First-principles data

HoNi₂Al₅ in Immm was studied in revTPSS (remark: 4f moments left out), where its magnetic moment equals 0.00 μ_B/atom.
the Mn₃Ir(0001) surface in P6₃/mmc was studied in r²SCAN, where its electron work function equals 4.56 eV.
Within r²SCAN, an interstitial P atom (Pᵢ) in Ru₂Si₃ in Pbcn (remark: may include the filling of a band, with the framework broken) is found to have an interstitial phosphorus binding energy of -3.26 eV.
Within HSE06, Ca₃PbSe₄ in R3̄m is found to have a formation energy from the elements of -1.80 eV/atom.
Within HSE06, with the vacuum from r2SCAN+rVV10, the CsHg(NO₃)Cl₂(101̄2) surface in P6₃/mmc is found to have an ionization energy (HSE06) of 8.05 eV and a depth of the HSE06 conduction band edge below the vacuum level at the most stable surface of 3.04 eV.
Within r²SCAN, BaOsGa₃ in Pm3̄m is found to have a weighted surface energy of the Wulff shape of 1.00 J/m², a Wulff area fraction of the main facet family of 52 %, a particle flatness (Wulff model) of 1, a particle elongation (Gibbs–Wulff construction) of 1, a degree of sphericity of the equilibrium crystal habit of 0.93 and a ΔE_f (5 nm particle) of -0.285 eV/atom.
the Ti₁₁Co₄Ga₉(120) surface in Cmmm was studied in RPBE, where its ΔE_ads(OH) at the RPBE level equals -2.178 eV.
Within rev-vdW-DF2, Ga₇SbSe₂₀ in Cm is found to have a magnetic moment of 0.00 μ_B/atom.
Ba₄Zr₃TiO₁₂ in P4/mmm was studied in r2SCAN+rVV10, where its particle elongation (Gibbs–Wulff construction) equals 1, its particle flatness (Wulff model) equals 1.036, its weighted surface energy of the Wulff shape equals 1.39 J/m², its ΔE_f (5 nm particle) equals -3.444 eV/atom and its degree of sphericity of the equilibrium crystal habit equals 0.89.
Within r2SCAN, at 300 K with vibrations, ZrPtSi in Pnma is found to have a V(300 K) from r2SCAN with phonon contributions of 16.49 Å³/atom. Experiment gives it a volume of 16.17 Å³/atom (295 K, diffraction).
Within r2SCAN+rVV10, the HgP(0001) surface in R3̄m is found to have a CBM depth below vacuum (semi-local functional) of 4.62 eV and an ionization potential (semilocal DFT) of 5.03 eV.
Within r2SCAN+rVV10, Ru₅Rh₇ in Amm2 is found to have a G of 140 GPa and an elastic modulus of 366 GPa.
Within r²SCAN, the VMo₄Si₃(321) surface in I4/mcm is found to have an electron work function of 4.39 eV.
Within r2SCAN+rVV10, TlO(CH₄N₂)(CH₄PO₃N₂)(CH₅PO₃N₂)₂(OH)₂ in P1 is found to have a density of 2.59 g/cm3, an energy relative to the most stable decomposition products of 260 meV/atom and an E_coh of 4.15 eV/atom.
Mn₂Co₃Ga in Cmmm was studied in r2SCAN, from the Fermi surface, where its mean plasma frequency equals 3.55 eV.
Cu₂ZnTiSe₄ in Pmn2₁ was studied in HSE06, where its computed min. direct gap equals 1.62 eV and its computed band-gap energy (incl. SOC) equals 1.61 eV.
Within HSE06 with spin-orbit coupling, Bi2TeS5 in Cmcm is found to have a minimum direct gap minus fundamental gap from HSE06 with spin-orbit coupling of 0.10 eV and a HSE06 energy gap without minus with spin-orbit interaction of 0.06 eV.
The (20-1) surface of Y2GaSn in P21/m was studied in PBEsol, where its electron work function equals 3.41 eV.
the ZnBeSe₂(110) surface in I4̄2d was studied in r²SCAN (remark: on (110), nearest to Se and Zn), where its r2SCAN activation energy for dissociation of adsorbed H₂ equals 1.10 eV, its ΔE‡_diss from H₂(g) (r²SCAN) equals 1.042 eV, its dissociative chemisorption energy of H₂ with fragments on neighbouring sites at the r²SCAN level equals 0.93 eV and its E_TS for H₂ dissociation in r2SCAN equals 1.04 eV.
V on Ti's site in MgTiN2 in R-3m was studied in the study of a defect (r2SCAN, against HSE06's band edges), where its defect formation energy at mid-gap under the most favorable growth conditions equals -0.06 eV.
A neutral Te vacancy in CdZn3Te4 in R3m (Te-rich) was studied in r2SCAN+rVV10, where its energy of formation equals 1.74 eV.
BaMgPF in P4/nmm (gap: HSE06, wavelength: 415, thickness: 500) was studied in r²SCAN, where its computed Kane parameter E_p for the transition across the lowest direct bandgap equals 0.00 eV.
Within r²SCAN, NdNiAl in P6̄2m (remark: 4f levels left out) is found to have a computed VBM–CBM gap of 0.00 eV.
Within an optimally tuned hybrid (PBE-based), Ba₂CdAs₂ in Cmc2₁ is found to have a tuned amount of Fock exchange in the short range of 25.2 % and a Wannier spread Ω of the orbital used for tuning of 4.13 Å².
The neutral Ge vacancy (V_Ge) in LiBiGe₃Te₅ in R3m (Ge-rich) was studied in r2SCAN+rVV10, where its energy of formation equals 0.32 eV.
InAsSe in Pnma was studied in r2SCAN+rVV10, where its sliding barrier ΔE_slide equals 6.80 meV/Å^2 and its sliding energy barrier (higher value if there are two interlayer gaps) equals 6.80 meV/Å^2.
Within DD-r2SCANH, NaDySe₂ in R3̄m (remark: 4f levels left out) is found to have a DD-r2SCANH minimum direct gap minus fundamental gap of 1.04 eV.
Within r2SCAN+rVV10, La₂Mg₂Sb₃ in R3̄m is found to have a density of 5.38 g/cm3, an energy relative to the most stable decomposition products of -34 meV/atom, an E_coh of 4.00 eV/atom and an electronic density of states at the Fermi level N(E_F) of 0.26 per eV per atom.
CsCu3S2 in P-3m1 was studied in r²SCAN, where its compression modulus equals 19 GPa.
Within r2SCAN+rVV10, CdAsP in P41212 is found to have a formation energy from the elements of -0.12 eV/atom.
TiO₂ in Fd3̄m was studied in a search for hops corrected in HSE06 (with a learned potential, which alone relaxed some or all structures), where its HSE06 migration barrier of interstitial Cu along the lowest-energy path equals 0.522 eV.
ScHfN₂ in R3̄m was studied in r²SCAN, where its particle elongation (Gibbs–Wulff construction) equals 1, its particle flatness (Wulff model) equals 1, its Wulff area fraction of the main facet family equals 100 %, its weighted surface energy of the Wulff shape equals 1.565 J/m², its ΔE_f (5 nm particle) equals -1.962 eV/atom and its degree of sphericity of the equilibrium crystal habit equals 0.81.